Task: estimate the PET-OMAD-S (machine-learned potential) result for Pb₂SSe (P3m1) (remark: without LO-TO splitting).
Answer: highest-frequency Γ mode without LO–TO splitting 160 cm⁻¹

Task: estimate the PBE result for RbPbI₂Br (P4/mmm) (pressure: 3 GPa).
Answer: calculated bandgap 0.99 eV

Task: estimate the LDA result for Ga₃AlP₄ (R3m).
Answer: hole eff. mass (directional harmonic avg.) 0.226 m_0

Task: estimate the GW (G0W0 from PBE) result for perovskite KZnF₃ (-2% axial strain in the [001] direction).
Answer: calculated bandgap 7.26 eV

Q: What does WC give for In₆P₅As (C222)?
A: The ΔHf is -0.20 eV/atom.

Q: What does PBE give for AgLu2Ge2 (P4/mbm) (on the lattice of AgY2Ge2)?
A: The avg. NN distance rNN is 2.770 angstrom and the ⟨d⟩ from the Lu site to its 15 NNs is 3.346 angstrom.

Task: estimate the HSE06@PBE result for Ga₅AlP₅As (Cm) (biaxial ε∥ = -0.5%, (001) plane).
Answer: calculated direct gap Eg,dir 1.607 eV

Task: estimate the MACE-MPA-0 (machine-learned potential) result for hexagonal Laves phase TiFe₂ (biaxial ε∥ = +1%, (11-20) plane).
Answer: V/N 13.1 Å3/atom
Experiment gives unstrained TiFe2 (P63/mmc) a volume of 12.89 Å³/atom (diffraction).